Calculated properties

At the DFT-r2SCAN level, Nb2Cr2CN [P4mm] (-4.5% uniaxial strain along [100]) shows a unit cell dimension c of 7.349 angstrom, a density of 7.915 g/cm³, a mean nearest-neighbor separation of 2.073 angstrom, a minimum first-shell distance around C of 2.059 angstrom, a longest C bond length in the first coordination shell of 2.300 angstrom and a strain averaged over the two transverse directions of 1.212 %.

According to DFT-PBE, Lu₂KRbS₄ [C2/m, #12] has a hole effective mass mh* harmonically averaged over directions of 0.511 m0.

At the DFT-PBEsol level, Ba2ZrSnO6 [Fm-3m] (+1.2% shear strain between [001] and [110]) shows a total energy per atom referenced to zero strain of 0.564 meV/atom and a shear stress τ of 1.067 GPa.

According to DFT-PBE, Zn3SSe2 [Cmc21] (-1.5% biaxial strain in the (100) plane) has a hole effective mass mh* harmonically averaged over directions of 0.347 m0.

According to DFT-PBE, ZnGeN₂ [P3m1, #156] has a lowest optical-branch frequency at the BZ center (negative for an imaginary mode) of 119.1 cm⁻¹.

At the LDA (VWN) level, Fe₄NiCo₃ [Im3̄m, #229] shows a N(E) within ~0.2 eV of EF of 1.160 states/eV per atom, a degree of spin polarisation around EF of -72.16 % and a largest local spin magnetic moment μ_spin of 2.704 μB.

According to DFT-PBE, TiNbN₂ [P4/mmm, #123] has a cell volume per atom of 10.3 Å3/atom.

According to LAK, BaSnHfTiO6 [F-43m] has a hole effective mass mh* harmonically averaged over directions of 0.869 m0.

At the DFT-PBE level, MnLuSi₃ [P6₃/mmc, #194] shows an enthalpy of formation of -0.44 eV atom⁻¹.

At the GFN1-xTB (tight binding) level, ordered Ge₀.₇Si₀.₃ [Imm2, #44] shows a lowest optical-branch frequency at the BZ center (negative for an imaginary mode) of 58.21 cm⁻¹.

According to DFT-PBEsol, orthorhombic SnZnN₂ [Pna2₁, #33] has a cell volume per atom of 13.3 Å3/atom.

According to DFT-PBE, Ba4HfZrTi2O12 [Amm2] (+2% biaxial strain in the (100) plane) has an average electron effective mass of 0.83 m0.

According to optB88-vdW, NbHf₂TiO₈ [Cmm2, #35] has a N(E) within ~0.4 eV of EF of 0.402 states/eV per atom, a degree of spin polarisation around EF of 50.69 % and a largest local spin magnetic moment μ_spin of 0.430 μB.

At the DFT-PBEsol level, Be₂KBO₃F₂ [R32, #155] (+1.6% [112̄0] uniaxial strain) shows a cell volume per atom of 11.9 Å3/atom. In experiments on unstrained Be2KBO3F2 (R32), the volume is 11.78 Å³/atom (diffraction).

At the DFT-PBEsol level, SrTiNi2Bi2 [R3m] (+0.8% biaxial strain in the (0001) plane) shows a cell volume per atom of 22.1 Å3/atom.

According to PET-MAD-S 1.6 (machine-learned potential), BiKO₂ [R3̄m, #166] (10 GPa) has a lowest optical-branch frequency at the BZ center (negative for an imaginary mode) of 62.80 cm⁻¹.